First-principles data

compound; symmetry; system; method; result; experimental value
CaLuPd2; Fm-3m; -; r2SCAN, from the optical spectrum; plasma energy of the free electrons 6.26 eV; -
Pt₂Cs₃Ge₂Cl; Pmmn, No. 59; -; r2SCAN+rVV10; magnetic moment 0.00 μB per atom; -
Ir₂ZrLi; P6₃/mmc, No. 194; element: Zr; DFT-r2SCAN; mean screening shift of Zr 3d5/2 0.24 eV; -
LiK₅O₂S; P4/mmm, No. 123; -; DFT-HSE06; calculated band gap 2.52 eV; -
SnCdI₄; R3̄m, No. 166; -; optB86b-vdW; volume 38.0 Å³ per atom; -
CuPdTbP₂; I4̄m2, No. 119; -; a learned potential, Reuss's bound at 300 K, on a structure that the potential relaxed and DFT didn't; Reuss bulk modulus at 300 K by a learned potential 128.2 GPa; -
LiMgGaAs2; Fdd2; -; r2SCAN+rVV10; formation energy -0.63 eV per atom; -
ZnPbF₆; R3̄, No. 148; -; DD-r2SCANH with spin-orbit coupling; calculated band gap 6.55 eV; -
NaGe; Cmcm, No. 63; -; phonons alone in PBEsol, at 300 K; mean free path of electrons at 300 K 12.1 nm; -
CuGeBO₄; I4̄, No. 82; -; DFT-r2SCAN; electron effective mass 0.44 electron masses; -
Bi₂O₂ClF; P2₁/m, No. 11; -; r2SCAN+rVV10; "density 8.23 g/cm³; energy above competing phases 26 meV/atom; cohesive energy 3.90 eV/atom"; -
P4S5; P21/m; -; an independent-particle absorption spectrum (r2SCAN+rVV10, shifted to HSE06's gap); "birefringence at 589 nm 0.268; refractive index at 589 nm 2.64; calculated height of the onset of absorption above the band gap 0.02 eV"; -
CaBaCl₈; C2/m, No. 12; -; r2SCAN+rVV10; "density 2.62 g/cm³; cohesive energy 3.27 eV/atom"; -
TiPd3Zn2H; Cmmm; -; DFT-r2SCAN; "density 9.17 g/cm³; energy above competing phases 201 meV/atom; cohesive energy 3.58 eV/atom; states at Fermi level 0.44 per eV per atom"; -
Ga₅Ag₇Ti₄; P4/mmm, No. 123; -; r2SCAN+rVV10; "highest plasma frequency of any direction 5.10 eV; difference between the highest and the lowest plasma frequency 1.68 eV"; -
Mg4Ti4C3O5; R-3m; -; DFT-r2SCAN; formation energy -2.21 eV per atom; -
Tl₃Mg; Imm2, No. 44; -; DFT-r2SCAN; magnetic moment 0.00 μB per atom; -
YOS; P3̄m1, No. 164; -; r2SCAN+rVV10; "density 4.27 g/cm³; energy above competing phases 186 meV/atom; cohesive energy 6.21 eV/atom"; -
Zn₄RbAs₃; R3̄m, No. 166; -; DFT-HSE06; calculated least direct gap 0.64 eV; Zn4RbAs3 (P4/mmm): band gap 0.58 eV (polycrystal, Arrhenius fit of intrinsic resistivity above 595 K)
SnCaS₂; I4₁/amd, No. 141; -; r2SCAN+rVV10; formation energy -1.45 eV per atom; -
Sn₃Sr; R3̄m, No. 166; -; DFT-r2SCAN; volume 29.7 Å³ per atom; -
KB₅C; P4/nmm, No. 129; -; DFT-r2SCAN; volume 10.0 Å³ per atom; -
tetragonal Ba2YCu3O6; P4/mmm; -; r2SCAN+rVV10; "density 6.22 g/cm³; energy above competing phases -16 meV/atom; cohesive energy 5.38 eV/atom"; density 6.19 g/cm³ (tetragonal oxygen-defect perovskite, single crystal, X-ray density from cell, single-crystal X-ray diffraction)
CrInRb₂Br₆; P1̄, No. 2; -; DFT-HSE06; calculated least direct gap 1.61 eV; -